Q: What does DFT-r2SCAN give for NaCo3Ru4O12 in Im-3?
A: The largest atomic moment is 1.83 μB, the magnetisation is 0.00 T and the size of the spin polarisation at Fermi level is 100 %.

Task: estimate the r2SCAN with independent particles and HSE06's gap, at long wavelengths result for NbVO₅ (niobium vanadium oxide) in No. 62 (gap: HSE06, wavelength: 589, thickness: 500).
Answer: long-wave refractive index by independent particles 2.12 and long-wave birefringence by independent particles 0.025

Q: What does DFT-r2SCAN give for Mn₆CoOs₂ intermetallic in No. 12 (remark: the magnetic order is undecided)?
A: The largest atomic moment is 3.43 μB, the magnetisation is 0.00 T, the size of the spin polarisation at Fermi level is 0.00 % and the lead of parallel spins over the best other order is -152 meV per magnetic atom.

Task: estimate the r2SCAN+rVV10 result for GeMoO₅ in No. 2.
Answer: net magnetic moment 0.00 μB per atom

Task: estimate the r2SCAN+rVV10 result for Al₂Sn₂O₅ (aluminum tin oxide) in No. 13.
Answer: net magnetic moment 0.00 μB per atom

Task: estimate the r2SCAN+rVV10 result for Zr₃Se₅ (zirconium selenide) in No. 2.
Answer: volume 24.0 Å³ per atom

Task: estimate the DFT-r2SCAN result for the (001) facet of V₆Fe₁₂Ga₅Ge (vanadium iron gallium germanide) in No. 65.
Answer: surface energy 2.32 J/m²

Task: estimate the DFT-r2SCAN result for Ta₂WSi (tantalum tungsten silicide) in No. 133.
Answer: density 14.79 g/cm³, energy above competing phases 96 meV/atom, cohesive energy 7.52 eV/atom and states at Fermi level 0.32 per eV per atom

As measured, SiO2 (P3221) has a volume of 13.03 Å³/atom (diffraction).
Task: estimate the r2SCAN+rVV10 result for pure-silica chabazite (SiO₂) in No. 166.
Answer: volume 21.9 Å³ per atom

Q: What does DFT-r2SCAN give for Ba₂CaRuSb₃ (barium calcium ruthenium antimonide) in No. 63?
A: The net magnetic moment is 0.00 μB per atom.

Task: estimate the r2SCAN+rVV10 result for MgGe2Bi2 in R-3m.
Answer: formation energy 0.07 eV per atom

Q: What does r2SCAN+rVV10 give for InMg₄PSe₄ in No. 186?
A: The calculated band gap is 1.94 eV.

Q: What does DFT-r2SCAN give for WCo₂Pt intermetallic in No. 225?
A: The net magnetic moment is 0.00 μB per atom.

As measured, CaCO3 (R-3c) has a surface energy of 0.23 J/m² (single crystal, 298 K).
Q: What does DFT-r2SCAN give for the (11-22) facet of calcium carbonate (CaCO₃) in No. 194?
A: The surface energy is 0.56 J/m².

Task: estimate the DFT-r2SCAN result for the (0001) facet of Ta₂Mn₃Al intermetallic in No. 166.
Answer: surface energy 2.46 J/m²

Task: estimate the DFT-r2SCAN result for MgZn₃S₄ (magnesium zinc sulfide) in No. 26.
Answer: formation energy -0.98 eV per atom

Task: estimate the DFT-r2SCAN result for A15 SnTa₃.
Answer: density 14.82 g/cm³, energy above competing phases 0 meV/atom, cohesive energy 6.87 eV/atom and states at Fermi level 1.21 per eV per atom

Task: estimate the r2SCAN+U+rVV10 result for PbCuO₂ (lead copper oxide) in No. 164.
Answer: bulk modulus 32 GPa

Task: estimate the DFT-HSE06 result for WSc₂MgO₄N₂ in No. 1.
Answer: calculated least direct gap 4.20 eV and calculated band gap with spin-orbit coupling 3.99 eV

Q: What does DFT-r2SCAN give for the (11-23) facet of ScPd₄Ga₃ intermetallic in No. 146?
A: The surface energy is 1.32 J/m².

Task: estimate the PBEsol+DMFT at 600 K with a fixed double counting, paramagnetic result for Ti₂Ni₂In intermetallic in No. 127 (double counting: fixed, bands: pbesol, kelvin: 600).
Answer: paramagnet's gap by DMFT 0.0 eV, mass enhancement by DMFT 1.20, electronic heat capacity coefficient γ by DMFT, per formula unit 8.6 mJ/(mol K²), paramagnet's largest lasting local moment along one axis by DMFT 0.11 μB and largest instantaneous local moment along one axis by DMFT 1.63 μB

Q: What does G0W0 with spin-orbit coupling give for AlGeTe in No. 166?
A: The calculated band gap is 1.32 eV.

Task: estimate the r2SCAN+U result for Cu₃Ni₄O₇ (copper nickel oxide) in No. 1.
Answer: bulk modulus 183 GPa

Task: estimate the r2SCAN+rVV10 result for YCuAlP (yttrium copper aluminum phosphide) in No. 160.
Answer: volume 18.6 Å³ per atom

Q: What does DFT-r2SCAN give for LiMgVO4 in Cmcm?
A: The density is 3.24 g/cm³, the energy above competing phases is -5 meV/atom and the cohesive energy is 5.50 eV/atom.

Task: estimate the r2SCAN+rVV10 result for the (010) facet of WMoS₄ (tungsten molybdenum sulfide) in No. 25.
Answer: surface energy 0.12 J/m²

Q: What does DFT-r2SCAN give for NaZnAlN₂ (sodium zinc aluminum nitride) in No. 10?
A: The calculated band gap is 1.82 eV.

Q: What does PET-OMat, harmonic, on a structure that the potential relaxed and DFT didn't give for AgCo₂O₄ (silver cobalt oxide) in No. 13?
A: The lowest optical phonon at Γ (negative if imaginary) by a learned potential is 85 cm⁻¹, the highest phonon at Γ without the LO shift by a learned potential is 640 cm⁻¹, the lowest phonon among the waves that double the cell (negative if imaginary) by a learned potential is 31 cm⁻¹, the most imaginary phonon (negative, or 0 if there is none) by a learned potential is 0 cm⁻¹, the top of the phonon spectrum by a learned potential is 640 cm⁻¹ and the mean phonon frequency by a learned potential is 382 cm⁻¹.

Q: What does r2SCAN+D4 give for BiSe2 in C2/m?
A: The bulk modulus is 25 GPa.

Task: estimate the DFT-PBEsol result for the (101) facet of LiFe₂Mo₃N₆ (lithium iron molybdenum nitride) in No. 63.
Answer: work function 4.05 eV

Q: What does r2SCAN+rVV10 give for MgTeO3 in Pbca?
A: The volume is 14.2 Å³ per atom.

Task: estimate the r2SCAN+rVV10 result for ZrSnSiO6 in Pmna.
Answer: density 5.50 g/cm³, energy above competing phases 46 meV/atom and cohesive energy 6.41 eV/atom